Simulation summary

Calculations on 4H-Ag (space group P63/mmc) (+2% [11-20] uniaxial strain, lateral dimensions fixed) with HSE06 yield a density of electronic states g(E) within roughly 0.2 eV on either side of the Fermi level of 0.242 states/eV per atom and an average Fermi velocity of 15.66 10⁵ m/s.

Calculations on W2AlCuO8 (space group P-3m1) with HSE06 yield a crystal density of 6.103 g cm⁻³, an average nearest-neighbor distance ⟨d_NN⟩ of 1.828 Å, a lattice parameter along the a axis of 5.587 Å, a unit-cell parameter c of 5.900 Å and a mean bond length between the Cu site and its 20 nearest neighbours of 3.024 Å.

Calculations on Au (under uniaxial strain of -2.4% in the [110] direction) with r2SCAN (remark: doubtful: the k-mesh, or the interpolation on it, may be too coarse) yield a maximum distance from Au to its first-shell neighbors of 3.053 Å and a mean transverse strain ε_trans of 1.199 %.

With r2SCAN, we obtain for Cd2SrSb2 (space group P-3m1) a volume per atom of 30.8 Å³ per atom. Experiment gives Cd2SrSb2 (P-3m1) a volume of 30.04 Å³/atom (diffraction).

With r2SCAN, we obtain for ZnTl3AsSe4 (space group P1) a volume per atom of 29.2 Å³ per atom.

Calculations on Ni2FeMg5O8 (space group P4/mmm) with PBEsol (remark: not the ground state) yield a C13 of 104.3 GPa, a C33 of 267.9 GPa, a C44 of 103.9 GPa, a maximum site-projected spin moment of 3.439 Bohr magnetons, a ν (Hill average) of 0.246 and a polycrystalline longitudinal elastic wave velocity v_l of 7.684 km s⁻¹.

With Stillinger-Weber (force field), we obtain for Hg2Cd3Se3TeS (space group Cm) a bulk modulus B_0 of 52 GPa.

With PBEsol, we obtain for Pb2ZnBeAs4 (space group Ama2) an energy relative to the I-42m ordering of 11.04 meV per atom.